First-principles data

Q: What does r2SCAN give for the Zr-Ir-In compound Zr3Ir2In3 (space group No. 189)?
A: The calculated band gap is 0.00 eV.

Q: What does rigid-ion Morse (force field) give for SrSnO3 (strontium stannate) (space group No. 63) ([100] axis strained uniaxially by +0.8%)?
A: The volume is 13.4 Å³/atom.
As measured, unstrained SrSnO3 (Pnma) has a volume of 13.07 Å³/atom (diffraction).

Task: estimate the HSE06 result for cadmium tantalum boride (CdTa3B8) (space group No. 191).
Answer: density of states within about 0.4 eV of the Fermi level 0.219 states/eV per atom

Task: estimate the r2SCAN result for Nb6PtAl (space group Pm-3).
Answer: density of states within about 0.2 eV of the Fermi level 1.391 states/eV per atom